First-principles data

CoNi3Si8 [Pm-3m] was studied in SevenNet-0 (machine-learned potential), where its V/N equals 13.2 A^3/atom. Experimentally, Cs2SnI6 (Fm-3m) has a volume of 43.67 Å³/atom (293 K, diffraction). Within GGA-PBE, Cs2SnI6 [Fm-3m] is found to have a V/N of 48.4 A^3/atom. Within GGA-PBE, hexagonal WMo2N3 [No. 194] (pressurized to 5 GPa) is found to have a V/N of 9.9 A^3/atom. tetragonal ZrV2H4 [No. 88] (+1.2% (110) biaxial strain) was studied in GGA-PBE, where its V/N equals 8.5 A^3/atom. monoclinic SnPbSi [No. 8] was studied in LDA, where its V/N equals 29.1 A^3/atom. Within PET-OMat-S (machine-learned potential), monoclinic TaW2Mo2 [No. 12] (+1.6% (001) biaxial strain) is found to have a V/N of 16.6 A^3/atom. In experiments on unstrained Cu3PS4 (Pmn21), the volume is 17.52 Å³/atom (diffraction). Within GGA-PBEsol, monoclinic Cu3PS4 [No. 6] (+0.8% (001) biaxial strain) is found to have a V/N of 17.1 A^3/atom. monoclinic ScGaAl2N4 [No. 8] (+0.8% (010) biaxial strain) was studied in GGA-PBEsol, where its V/N equals 11.8 A^3/atom. In the lab, unstrained YB2 (P6/mmm) shows a volume of 11.98 Å³/atom (diffraction). Within GGA-PBEsol, AlB2-type YB2 (under uniaxial strain of -0.75% in the [1-100] direction) is found to have a V/N of 11.7 A^3/atom. Within r²SCAN, orthorhombic TaW2 [No. 69] is found to have a V/N of 16.4 A^3/atom. Within GGA-PBE, monoclinic Zr2CoSi2 [No. 12] is found to have a V/N of 16.1 A^3/atom. Experimentally, In2O3 (Ia-3) has a volume of 12.94 Å³/atom (diffraction). Within PET-MAD-S 1.6 (machine-learned potential), bixbyite In2O3 is found to have a V/N of 13.1 A^3/atom. In experiments on Ba2PbO4 (I4/mmm), the volume is 17.53 Å³/atom (diffraction). orthorhombic Ba2PbO4 [No. 55] was studied in MACE-MPA-0 (machine-learned potential), where its V/N equals 18.5 A^3/atom. rhombohedral ZrTiNb2N4 [No. 160] (+2% (0001) biaxial strain) was studied in GGA-PBEsol, where its V/N equals 10.7 A^3/atom. Within GGA-PBE, rhombohedral Pb2ZrHfO6 [No. 160] (under uniaxial strain of -0.8% in the [0001] direction) is found to have a V/N of 14.8 A^3/atom. Within r²SCAN, monoclinic Ga2Al2N2AsP [No. 3] is found to have a V/N of 15.6 A^3/atom. In the lab, LuSe (Fm-3m) shows a volume of 21.67 Å³/atom (diffraction). Within PET-OMAD-S (machine-learned potential), rock-salt LuSe [No. 225] is found to have a V/N of 22.0 A^3/atom. Within AM05, Ti2Pt2SiGe [P-4m2] is found to have a V/N of 16.9 A^3/atom. Within rSCAN, rhombohedral Cd5SSe4 [No. 160] (+1% (001) biaxial strain) is found to have a V/N of 28.5 A^3/atom. monoclinic Pb6S5Se [No. 12] (-3% (100) biaxial strain) was studied in GGA-PBEsol, where its V/N equals 25.2 A^3/atom. Within PET-OMat-S (machine-learned potential), tetragonal Ba3Pb2O7 [No. 139] is found to have a V/N of 17.6 A^3/atom. HoCoGa [Pnma] was studied in GGA-PBE, where its V/N equals 17.6 A^3/atom. Within GGA-PBE, hexagonal Mn2CuCoGe2 [No. 187] (under uniaxial strain of +1.6% in the [1-100] direction) is found to have a V/N of 12.9 A^3/atom. Within PET-OMat-S (machine-learned potential), TiTaGeSi3 [C222] (-1.5% biaxial strain in the (010) plane) is found to have a V/N of 14.6 A^3/atom. Within GGA-PBEsol, trigonal HgMg2SeTe2 [No. 156] (+1.2% (0001) biaxial strain) is found to have a V/N of 31.7 A^3/atom. Within GGA-PBE, orthorhombic InCuO [No. 67] is found to have a V/N of 18.7 A^3/atom. rhombohedral SiC3 [No. 160] (+1.5% (0001) biaxial strain) was studied in SevenNet-0 (machine-learned potential), where its V/N equals 8.3 A^3/atom. Within GGA-PBE, rhombohedral Zr3Sn3N8 [No. 146] is found to have a V/N of 15.9 A^3/atom. Experiment gives unstrained ZrO2 (P21/c) a volume of 11.70 Å³/atom (diffraction). Within GGA-PBE, anatase-type ZrO2 (+1.5% (001) biaxial strain) is found to have a V/N of 14.6 A^3/atom. Experimentally, PbSb2O6 (P-31m) has a volume of 14.54 Å³/atom (diffraction). Within MACE-MPA-0 (machine-learned potential), PbSb2O6 [P-31m] is found to have a V/N of 15.3 A^3/atom. Within GFN1-xTB (tight binding), hexagonal WS3 [No. 191] is found to have a V/N of 27.6 A^3/atom. Within GGA-PBE, Co3Ni4Cu [P4mm] (+1% uniaxial strain along [100]) is found to have a V/N of 11.1 A^3/atom.